| formula | space group | system | lab value | functional | remark | result |
|---|---|---|---|---|---|---|
| ordered PbMg0.5Zn1.5S3 | Pm, monoclinic | - | - | HSE06 hybrid DFT | - | calculated smallest valence-to-conduction band gap at the same k-point 2.466 eV |
| AuInS2 | P42/m | +1% biaxial strain in the (001) plane, other dimensions held | - | DFT-LDA | - | calculated smallest valence-to-conduction band gap at the same k-point 2.937 eV |
| gold monosulfide | P21/c, monoclinic | - | - | N12-SX | - | calculated smallest valence-to-conduction band gap at the same k-point 1.276 eV |
| InGa3AsBi3 | Amm2 | - | - | MN15 | doubtful: the k-mesh, or the interpolation on it, may be too coarse | calculated smallest valence-to-conduction band gap at the same k-point 0.915 eV |
| MgCdSnPbS4 | I-4, tetragonal | - | - | GGA-PBEsol | - | calculated smallest valence-to-conduction band gap at the same k-point 0.957 eV |
| C8H6N2O2S4 | P-1, triclinic | pressurized to 6 GPa | - | TASK | - | calculated smallest valence-to-conduction band gap at the same k-point 1.007 eV |
| ordered In0.125Ga0.125Al0.75As | Cm, monoclinic | - | - | r2SCAN meta-GGA | - | calculated smallest valence-to-conduction band gap at the same k-point 1.508 eV |
| ordered Cs0.25Rb0.25K0.5SrBi | I4mm, tetragonal | under biaxial strain of -0.8% in the (001) plane | - | HSE06 hybrid DFT | - | calculated smallest valence-to-conduction band gap at the same k-point 1.239 eV; hole effective mass (harmonic mean over directions) 0.849 mₑ; median optical transition energy 3.442 eV |
| SnF3Br | Pmmn | - | - | r2SCANh | - | calculated smallest valence-to-conduction band gap at the same k-point 3.393 eV |
| mercuric telluride | P42/mnm, tetragonal | - | HgTe (F-43m): band gap 0 eV (a semimetal, at an unstated temperature) | HSE12 | - | calculated smallest valence-to-conduction band gap at the same k-point 0.258 eV |
| rutile stannic oxide | - | - | band gap 3.5 eV (n-type electrode) | HSE06 hybrid DFT | - | calculated smallest valence-to-conduction band gap at the same k-point 2.899 eV; hole effective mass (harmonic mean over directions) 1.393 mₑ |
| Rb2SrCdSb2 | P-4m2, tetragonal | - | - | HSE06 hybrid DFT | - | calculated smallest valence-to-conduction band gap at the same k-point 1.149 eV; hole effective mass (harmonic mean over directions) 0.708 mₑ |